Simulation summary

At the PBEsol level, tetragonal CuHg₂BS₄ in I4̄ (remark: doubtful: the gap is so narrow that the bands may be inverted) shows a harmonic mean of the directional hole effective masses of 0.165 m_0. According to HSE06, hexagonal YSiGe in P6/mmm (3 + 3 superlattice) has a theoretical band gap E_g of 0.00 eV. According to r²SCAN, orthorhombic LuNiAl₂ in Cmcm has a formation enthalpy of -0.69 eV/atom. According to r²SCAN, orthorhombic WAs in Pnma has a volume per atom of 16.3 Å³/atom. According to SCAN, orthorhombic LaPdGa₂Ge in Imm2 has a DOS within ~0.4 eV of E_F of 0.257 states/eV per atom. At the PBEsol level, monoclinic Li₂Se₂AsPS₂ in Pm (1 + 1 superlattice) shows a density ρ of 3.714 g/cm³, an average nearest-neighbor distance of 2.343 Å, an a-axis length of 3.775 Å, a unit-cell edge length b of 3.662 Å, a lattice parameter c of 11.07 Å and a β (conventional cell) of 93.43 degrees. According to PET-OMat-S (machine-learned potential), orthorhombic RuPt₄Au in Amm2 has a formation enthalpy of 0.11 eV/atom. According to PET-OMat-S (machine-learned potential), orthorhombic Au₂Ga in Pnma (remark: doubtful: the cells may differ in a second way, such as a distortion that only some of them made, so their differences needn't come from the stated change) has a volume per atom of 18.0 Å³/atom. When Au2Ga (Cmc21) is measured, the volume is 16.81 Å³/atom (diffraction). According to PBEsol, orthorhombic MgZrCo₂Ni₂ in Imm2 (1 + 1 superlattice) has an average nearest-neighbor distance around Ni (CN = 6) of 2.395 Å. According to N12, trigonal AgLaPd₂Al₂ in P3̄m1 has a DOS within ~0.4 eV of E_F of 0.571 states/eV per atom. According to PBEsol+DMFT, trigonal Mn₆O in P3̄1m has a theoretical band gap E_g of 0.00 eV. According to HSE06, 3R-AgScO₂ has a theoretical band gap E_g of 3.54 eV. In experiments on it, the optical gap is 3.8 eV (powder, diffuse reflectance). According to r²SCAN, hexagonal YGe₂ in P6/mmm has a volume per atom of 21.5 Å³/atom. At the WC level, tetragonal NiZnGa in P4₂/mmc shows a DOS within ~0.4 eV of E_F of 0.378 states/eV per atom. According to SG4, tetragonal Hg₂SnGeAs₄ in I4̄ has a formation enthalpy of 0.05 eV/atom. At the PBEsol level, Ir2Ni3 in I4/mmm shows a DOS within ~0.4 eV of E_F of 1.560 states/eV per atom. At the LDA level, monoclinic AgAl in P2₁/m (remark: doubtful: it includes the strain energy of another functional's geometry) shows a formation enthalpy of -0.10 eV/atom. At the PET-OMat-S (machine-learned potential) level, rhombohedral V₂Ru₃Ge₂ in R3m shows an isotropic shear modulus μ (Hill approximation) of 85.61 GPa, a Hill-averaged Young's modulus of 225.9 GPa, an elastic stiffness constant C11 of 335.8 GPa, an elastic stiffness constant C12 of 155.3 GPa, an elastic stiffness constant C13 of 143.4 GPa and an elastic stiffness constant C33 of 320.5 GPa. According to WC, tetragonal MgCo₂In in P4/mmm has a DOS within ~0.4 eV of E_F of 1.426 states/eV per atom. At the LDA level, scheelite-type ZrSiO₄ shows a volume per atom of 9.6 Å³/atom. Measurements on ZrSiO4 (I41/a) find a volume of 9.81 Å³/atom (diffraction). At the r²SCAN level, monoclinic In₃GaTe₂S₂ in Pm shows a harmonic mean of the directional hole effective masses of 0.645 m_0. At the TPSS level, orthorhombic Nb₃Si in Pmmn shows a DOS within ~0.4 eV of E_F of 0.766 states/eV per atom. At the HSE06 level, chalcopyrite ZnGeAs2 in I-42d shows a theoretical band gap E_g of 1.03 eV. In experiments on it, the band gap is 1.15 eV (chalcopyrite, at Γ). At the PBEsol level, AgCu2 in Cmcm shows an a-axis length of 8.352 Å, a unit-cell edge length b of 4.429 Å, a lattice parameter c of 4.279 Å, a density ρ of 9.860 g/cm³, an average nearest-neighbor distance of 2.543 Å and an average nearest-neighbor distance around Ag (CN = 12) of 2.688 Å. At the r2SCAN-L level, orthorhombic CdHgSn₂Se₂ in Pmma (2 + 2 superlattice) (remark: doubtful) shows a DOS within ~0.4 eV of E_F of 0.163 states/eV per atom. At the PBEsol level, Ba3PtPd8 in R-3m shows a DOS within ~0.4 eV of E_F of 0.634 states/eV per atom. At the HSE06 level, monoclinic Mg₂Zn₂S₂SeTe in Pm (2 + 2 superlattice) shows a theoretical band gap E_g of 2.19 eV. At the r²SCAN level, hexagonal TaPt₃ in P6̄m2 shows a volume per atom of 15.9 Å³/atom. Measurements on TaPt3 (Pmmn) find a volume of 15.39 Å³/atom (diffraction). According to EAM (force field), tetragonal FeNi₂W in P4/mmm has a volume per atom of 11.9 Å³/atom. At the rev-vdW-DF2 level, an atomically thin sheet of NbS₂H (two layers, parallel, S over S) shows an interlayer binding energy E_b of the two sheets of 0.223 J/m^2. At the r²SCAN level, tetragonal Sr₄CaCdN₂Bi₂ in P4/mmm (1 + 1 superlattice) shows a volume per atom of 26.2 Å³/atom. According to r²SCAN, tetragonal Pb₅SnS₆ in P4/mmm has a volume per atom of 26.3 Å³/atom.